formula; symmetry; case; method; volume per atom [Å³/atom]; observed
rhombohedral ordered Au₃Ga₀.₅Al₀.₅H₆; R3̄m, #166; under 3 GPa; rev-vdW-DF2; 12.0; -
trigonal Hf₂O₆Zr; P3̄m1, #164; -; PET-OMat-S (machine-learned potential); 11.0; -
monoclinic ordered ZrI₁.₅Br₁.₅; Pm, #6; under 1 GPa; LDA; 30.5; -
wurtzite Si₀.₅Ge₀.₅; P6₃mc, #186; uniaxial [0001] strain of -3.6%; Tersoff (force field); 20.8; -
PtNiSi2; Pmc21; at 10 GPa; optB86b-vdW; 13.0; -
monoclinic AgAuPb₃; C2, #5; uniaxial [001] strain of -4.5%; PBEsol; 25.2; -
hexagonal Hf₃Pt; P6₃/mmc, #194; under 5 GPa; CHGNet 0.3.0 (machine-learned potential); 19.2; -
tetragonal ordered BaZr₀.₅Ti₀.₅O₃; P4mm, #99; -; PBE; 14.2; -
orthorhombic CoFeMnNi₅; Pmm2, #25; ε_biax = -0.5% in the (001) plane; MEAM (force field); 11.2; -
orthorhombic In₂NP; Pmn2₁, #31; -; PBE; 20.7; -
CoMnP; P-62m; started as Amm2; SevenNet-l3i5 (machine-learned potential); 11.3; CoMnP (Pnma): volume = 11.64 Å³/atom (diffraction)
rhombohedral F₆LiP; R3̄, #148; ε_biax = +3% in the (0001) plane; PBE+D4; 11.5; -
BaSr2VO5; I4/mcm; -; PBE+U; 16.2; -
orthorhombic NiO₃Y; -; -; PET-OMat-S (machine-learned potential); 10.9; -
tetragonal O₄TaY; P4̄m2, #115; -; CHGNet 0.3.0 (machine-learned potential); 11.7; O4TaY (P2/c): volume = 12.25 Å³/atom (diffraction)
rhombohedral ordered Sn₀.₆₂₅Si₀.₃₇₅; R3m, #160; -; PET-OMat-S (machine-learned potential); 30.1; -
hexagonal AgBPb; P6₃/mmc, #194; -; PET-OMAD-S (machine-learned potential); 19.2; -
tetragonal BGaSb₂; P4̄m2, #115; -; PET-OMAD-S+D3(BJ) (machine-learned potential); 22.0; -
orthorhombic S₂Si; -; uniaxial [010] strain of -2.25%; PBE+D3; 24.5; unstrained S2Si (Ibam): volume = 24.65 Å³/atom (diffraction)
WMoO4; P21/c; -; PBEsol; 10.9; -
rhombohedral Ba₂CaO₈V₂; R3̄m, #166; -; PBE+U; 15.6; -
trigonal Ca₃SeSi; P3m1, #156; -; rev-vdW-DF2; 28.0; -
orthorhombic CuNiSn₂; Pmma, #51; -; PBE; 18.8; -
lonsdaleite Si; -; -; GFN1-xTB (tight binding); 22.0; Si (Fd-3m): volume = 20.02 Å³/atom (diffraction)
monoclinic ordered Zr₀.₅Ti₀.₅I₄; C2, #5; ε_biax = -1.5% in the (100) plane; PBE+D3(BJ); 36.8; -
In3GaTe4; I422; at 1 GPa; r2SCAN; 31.0; -
CaF2-type CoSi₂; -; ε_biax = +1% in the (001) plane; GFN1-xTB (tight binding); 13.8; unstrained CoSi2 (Fm-3m): volume = 12.87 Å³/atom (diffraction)
rhombohedral Cd₂GeO₆Ti; R3, #146; ε_biax = +2% in the (0001) plane; SevenNet-0 (machine-learned potential); 12.3; -
orthorhombic MoSi₈TiZr₂; Amm2, #38; -; r2SCAN; 15.4; -
orthorhombic O₄TiV; Cmmm, #65; uniaxial [001] strain of -2%; SevenNet-l3i5 (machine-learned potential); 10.5; -
Au2PbPSb; Amm2; -; PBE; 26.6; -
cubic perovskite CdF₃Rb; -; -; r2SCAN+D4; 17.1; -